Computed values

## Ge3PO4F3 [P1]
HSE06 hybrid DFT results
calculated band gap: 5.4 eV

## Mg2SnCdSe4 [C2/m], (010) plane strained biaxially by -0.75%
GW (G0W0 from PBEsol) results
calculated band gap: 0.7 eV

## LaY2Sc3O9 [Cm], on the lattice of LaY2Lu3O9
mBJ results
calculated band gap: 4.3 eV

## TiPt2S6 [P-31m]
rev-vdW-DF2 results
calculated band gap: 0.6 eV

## Tl2RbAsF6 [Fm-3m]
evGW@r2SCAN results
calculated band gap: 5.1 eV

## AuCu [Pm-3m], (001) plane strained biaxially by +2.4%
r2SCAN+D3(BJ) results
calculated band gap: 0.0 eV

## PF3 [P63mc], at 4 GPa
vdW-DF-cx results
calculated band gap: 5.9 eV

## Cu2In2Te3S [C2], under uniaxial strain of +1.6% in the [001] direction
GW (G0W0 from HSE06) results
calculated band gap: 1.0 eV

## Fe2CoAlC [P4/mmm]
PBEsol+DMFT results
calculated band gap: 0.0 eV

## URu2Si2 [I4/mmm]
HSE06 hybrid DFT results
remark: not the ground state
calculated band gap: 0.0 eV
experiment: band gap = 0 eV (a metal, no gap)

## Fe6C3N2 [R-3m]
PBEsol+DMFT results
calculated band gap: 0.0 eV

## C8H10Sb2 [P21/c]
HSE06+D3(BJ) results
calculated band gap: 0.3 eV

## Sn5S7 [P-3m1], (0001) plane strained biaxially by +0.8%
r2SCAN+rVV10 results
calculated band gap: 0.0 eV

## Fe2Co7Pd3 [Cm]
HSE12s results
calculated band gap: 0.0 eV

## TiTaRu3Al3 [Pmm2]
vdW-DF2 results
calculated band gap: 0.0 eV

## Ag2CO3 [P21/m], +0.75% uniaxial strain along [100]
GGA-PBEsol results
calculated band gap: 0.5 eV
experiment: unstrained Ag2CO3 (monoclinic, P21/m): band gap = 2.5 eV

## CsLiTeBr4Cl2 [C2]
r2SCAN meta-GGA results
calculated band gap: 2.9 eV

## Mg3WO6 [R3]
HSE06 hybrid DFT results
calculated band gap: 4.3 eV

## YCo2As2 [I4/mmm]
HSE03 results
calculated band gap: 0.0 eV

## WSSe [P3m1]
DD-r2SCANH results
calculated band gap: 1.2 eV
experiment: WSSe (R3m): optical gap = 1.77 eV (film, 1 layer, 295 K, micro-photoluminescence peak)

## Mn2MoN [R3m], (11-20) plane strained biaxially by -1%
HISS results
calculated band gap: 0.0 eV

## InGaAs2 [P3m1]
HSE06 hybrid DFT results
calculated band gap: 0.4 eV
experiment: Ga0.5In0.5As (alloy): band gap = 0.8 eV (polycrystal, 100 K, direct, n = 5e16 to 2.5e18 cm-3, photoconductivity)

## C6H18AlCl3N2 [Pnma], under uniaxial strain of +1% in the [100] direction
PBEsol+D3(BJ) results
calculated band gap: 5.8 eV

## Cd4Zn4Se7Te [Pmm2], shear strain of +1.5% between the [001] and [100] directions
GW (G0W0 from HSE06) results
calculated band gap: 1.8 eV

## NdPd2Sn2 [I4/mmm]
HLE17 results
calculated band gap: 0.0 eV

## tristrontium dibismuthide (Sr3Bi2) [R-3c]
DFT-LDA results
calculated band gap: 0.5 eV

## Zn2CdBe4STe6 [Cm]
HSE06 hybrid DFT results
calculated band gap: 2.5 eV

## silicon (Si) [C2/m], (010) plane strained biaxially by +3.6%, remaining dimensions unchanged
DD-r2SCANH results
calculated band gap: 1.2 eV
experiment: unstrained Si (adamantine, Fd-3m): band gap = 1.12 eV (300 K)

## HgCd6Te7 [I-4m2]
HSE06 hybrid DFT results
calculated band gap: 1.2 eV

## MgZn3S4 [P-43m]
HSE06 hybrid DFT results
calculated band gap: 3.5 eV
experiment: Zn0.75Mg0.25S (alloy, P63mc): band gap = 3.95 eV (film, 300 K, optical transmission)

## MgBi2O6 [P42/mnm], +3% uniaxial strain along [110], other dimensions held
TM results
calculated band gap: 0.0 eV
experiment: unstrained MgBi2O6 (P42/mnm): optical gap = 1.8 eV (diffuse reflectance)

## KTlI2 [R-3m], under an applied pressure of 2 GPa
GLLB-SC results
calculated band gap: 4.9 eV